We ran hybrid DFT (HSE06) on anti-K2NiF4-type Sr$_{4}$P$_{2}$O and found that its volume is 26.2 Å³ per atom.

We ran r2SCAN+rVV10 on CsRbTeO$_{3}$ (P$\bar{3}$m1) and found that its ΔE$_{f}$ is -1.67 eV/atom.

We ran DFT (r2SCAN) on Sc$_{3}$Al$_{2}$N$_{4}$ (P3m1) and found that its modulus of rigidity is 128 GPa and its elastic modulus (E) is 307 GPa.

When Co$_{3}$Ge (Fm$\bar{3}$m) is calculated with DFT (r2SCAN), the maximum atomic magnetic moment μ$_{max}$ is 1.85 μ_B, the magnetization is 1.15 T, the magnitude of the spin polarisation of the Fermi-level density of states is 54 % and the E(lowest non-FM order) − E(FM) is 115.9 meV per magnetic atom.

When gadolinium oxyfluoride (Pnma) is calculated with DFT (PBE), the ΔE$_{f}$ is -3.74 eV/atom. As measured, GdOF (R-3m) has a formation enthalpy of -1201 kJ/mol (powder, 298 K, oxide melt drop solution calorimetry).

When lead(II) iodide (P4$_{2}$/mnm) is calculated with r2SCAN+rVV10, the volume is 45.6 Å³ per atom. Measurements on PbI2 (R-3m) find a volume of 41.84 Å³/atom (diffraction).

When Eu(OH)Br$_{2}$ (P2$_{1}$/m) is calculated with DFT (r2SCAN), the ρ$_{calc}$ is 4.99 g/cm^3, the decomposition energy (negative if stable) is -15 meV per atom, the E$_{coh}$ is 3.89 eV/atom and the total DOS at the Fermi energy is 0.35 per eV per atom.

When iron(III) fluoride (Im$\bar{3}$) (element: Fe) is calculated with PBEsol+U+V (U and V by linear response), the band gap calculated with PBEsol+U+V is 4.91 eV.

We ran DFT (r2SCAN) on Zn$_{2}$TiGeN$_{4}$ (I$\bar{4}$) and found that its ΔE$_{f}$ is -0.67 eV/atom.

We ran DFT (PBE) on Fe$_{2}$CrSi (Fm$\bar{3}$m) and found that its ΔE$_{f}$ is -0.26 eV/atom.

We ran r2SCAN+rVV10 on LaPdAsO$_{6}$ (P312) and found that its ρ$_{calc}$ is 6.05 g/cm^3, its decomposition energy (negative if stable) is 44 meV per atom and its E$_{coh}$ is 5.10 eV/atom.

When RuRh$_{2}$B$_{2}$ (R3m) is calculated with DFT (PBE), the ρ$_{calc}$ is 9.78 g/cm^3, the decomposition energy (negative if stable) is 75 meV per atom, the E$_{coh}$ is 6.39 eV/atom and the total DOS at the Fermi energy is 0.85 per eV per atom.

When CrOI (Pmmn) is calculated with DFT (PBE), the total magnetic moment per atom is 0.00 μB/atom.

We ran DFT (r2SCAN) on YAlCO (P6$_{3}$mc) and found that its total magnetic moment per atom is 0.00 μB/atom.

When Ta$_{3}$MnCo$_{8}$ (P$\bar{4}$m2) is calculated with DFT (r2SCAN), the volume is 12.6 Å³ per atom.

We ran DFT (r2SCAN) on cubic LaTiO3 (Pm-3m) and found that its ΔE$_{f}$ is -3.48 eV/atom.